First-principles data

crystal  space group  case  method  remark  result  experiment
TiGeSi<sub>2</sub>O<sub>8</sub>  No. 71  (100) biaxial strain, ε = +1%  DFT (PBEsol)  -  hole eff. mass (directional harmonic avg.) 1.569 m₀; ΔE vs. the undeformed cell 2.245 meV/atom; direction-averaged in-plane stress σ<sub>ip</sub> (positive for tension) 4.078 GPa  -
Sb<sub>2</sub>O<sub>2</sub>BrI  No. 99  -  PBE+D3(BJ)  -  theoretical min. direct gap 1.637 eV  -
GeSSe  No. 156  -  r2SCAN+D3(BJ)  -  ΔH<sub>f</sub> -0.3 eV atom⁻¹  -
MoSSe  -  sheet, +2% biaxial strain in its plane  optB86b-vdW  -  E<sub>vac</sub> − E<sub>CBM</sub> 4.4 eV  -
cubic perovskite magnesium titanate  -  -  SevenNet-l3i5 (machine-learned potential)  without LO-TO splitting  highest Γ-point phonon frequency 614 1/cm  MgTiO3 (R-3): highest zone-centre phonon 714 cm⁻¹ (powder, 293 K, Raman spectroscopy)
NiCoRuSi<sub>6</sub>  No. 44  -  DFT (PBEsol)  -  cell volume per atom 13 A^3/atom  -
orthorhombic Mn<sub>2</sub>Ca<sub>3</sub>O<sub>7</sub>  No. 36  under uniaxial strain of +3% in the [001] direction, other dimensions fixed  DFT (r2SCAN)  -  magnetization M 0.5 μB/atom  -
PbSiBi<sub>2</sub>  No. 160  -  DFT-LDA  -  ΔH<sub>f</sub> 0.4 eV atom⁻¹  -
Ti3Pd4NiSi8  Pm  -1.5% uniaxial strain along [100]  LAK  -  near-Fermi-level density of states (DOS, window half-width ≈ 0.4 eV) 0.377 states/eV per atom  -
wurtzite InSb  P63mc  -  MACE-MPA-0+D3(BJ) (machine-learned potential)  without LO-TO splitting  highest Γ-point phonon frequency 182 1/cm  InSb (F-43m): highest zone-centre phonon 184.8 cm⁻¹
ordered Hf<sub>0.5</sub>Zr<sub>0.5</sub>O<sub>2</sub>  No. 115  +3% axial strain in the [001] direction  DFT (PBE)  -  ΔE vs. the undeformed cell 6.766 meV/atom; uniaxial stress σ (positive in tension) 6.386 GPa  -
SnZrSr<sub>2</sub>O<sub>6</sub>  No. 127  -  DFT (PBEsol)  -  ΔE relative to the I4/m configuration 9.502 meV/atom  -
MnBi<sub>2</sub>GeTe<sub>5</sub>  No. 156  -  LDA (VWN)  -  largest local spin magnetic moment μ<sub>spin</sub> 4.258 μ_B  -
NbHf<sub>2</sub>TiC<sub>4</sub>  No. 12  (100) biaxial strain, ε = -1.6%  PET-OMat-S (machine-learned potential)  -  ΔE vs. the undeformed cell 9.576 meV/atom; direction-averaged in-plane stress σ<sub>ip</sub> (positive for tension) -8.452 GPa  -
L12 Pd<sub>3</sub>Ti  -  -  DFT (r2SCAN)  -  near-Fermi-level density of states (DOS, window half-width ≈ 0.2 eV) 0.503 states/eV per atom; Fermi-surface average of v<sub>F</sub> 2.248 10⁵ m/s; G<sub>VRH</sub> 92.71 GPa; E<sub>Hill</sub> 240.8 GPa; elastic stiffness coefficient c<sub>11</sub> 285.5 GPa; elastic stiffness coefficient c<sub>12</sub> 156.3 GPa  -
Mn<sub>2</sub>PtMo  No. 216  -  WC  doubtful: it includes the strain energy of another functional's geometry  ΔH<sub>f</sub> 0.1 eV atom⁻¹  -
cadmium iodide  -  sheet, under an in-plane biaxial strain of -3%  HSE06@PBE  -  IP 6.5 eV  -
Al<sub>4</sub>LuSrGe<sub>4</sub>  No. 10  -  PET-MAD-S 1.6 (machine-learned potential)  without LO-TO splitting  highest Γ-point phonon frequency 336 1/cm  -
Ge<sub>2</sub>SbAuTe<sub>5</sub>  No. 156  (0001) biaxial strain, ε = +2%  rev-vdW-DF2  -  theoretical electronic band gap 0.0 eV  -
Ti2Mo2CN  I-4m2  -  PET-OMat-S (machine-learned potential)  -  cell volume per atom 13 A^3/atom  -
ReSrO<sub>3</sub>  No. 186  -  vdW-DF-C09  -  cell volume per atom 14 A^3/atom  -
ZrHf<sub>2</sub>S<sub>6</sub>  No. 71  -  DFT (PBEsol)  -  cell volume per atom 20 A^3/atom  -
Ni<sub>2</sub>Co<sub>2</sub>RuSi<sub>10</sub>  No. 166  (0001) biaxial strain, ε = -2%  DFT (PBE)  -  near-Fermi-level density of states (DOS, window half-width ≈ 0.4 eV) 0.259 states/eV per atom; ΔE vs. the undeformed cell 11.91 meV/atom; direction-averaged in-plane stress σ<sub>ip</sub> (positive for tension) -7.273 GPa  -
ordered CdS<sub>0.5</sub>Se<sub>0.5</sub>  No. 156  -  PET-MAD-S 1.6 (machine-learned potential)  without LO-TO splitting  highest Γ-point phonon frequency 290 1/cm  -